DFT results

Within GFN1-xTB (tight binding), Ga3Al2BAs6 (P3m1) (+1.6% biaxial strain in the (0001) plane) (remark: without LO-TO splitting) is found to have a top zone-centre optical mode of 585 1/cm.
orthorhombic Al1 Hf2 Si2 (Immm, No. 71) (+1.6% biaxial strain in (010), no Poisson relaxation) was studied in r2SCAN (remark: without LO-TO splitting), where its top zone-centre optical mode equals 439 1/cm.
monoclinic gallium sesquisulfide (Cc, No. 9) (+2.4% biaxial strain in (001), no Poisson relaxation) was studied in PBEsol (remark: without LO-TO splitting), where its top zone-centre optical mode equals 389 1/cm. Measurements on unstrained Ga2S3 (Cc) find a highest zone-centre phonon of 407 cm⁻¹ (powder, Raman scattering).
trigonal Al1 Ge1 O3 (P-31m, No. 162) was studied in PBEsol (remark: without LO-TO splitting), where its top zone-centre optical mode equals 791 1/cm.
Within r2SCAN, rhombohedral B1 Be2 F2 Fr1 O3 (R32, No. 155) (+1% (0001) biaxial strain) (remark: without LO-TO splitting) is found to have a top zone-centre optical mode of 1270 1/cm.
Within r2SCAN, monoclinic Cd1 Hg1 S3 Se1 Zn2 (Pm, No. 6) (+2.4% (001) biaxial strain) (remark: without LO-TO splitting) is found to have a top zone-centre optical mode of 301 1/cm.
Within PBEsol, orthorhombic Cr5 Te1 (Cmmm, No. 65) (under an applied pressure of 8 GPa) (remark: without LO-TO splitting) is found to have a top zone-centre optical mode of 345 1/cm.
trigonal Ca2 Sr1 Te3 (P-3m1, No. 164) was studied in PBEsol (remark: without LO-TO splitting), where its top zone-centre optical mode equals 216 1/cm.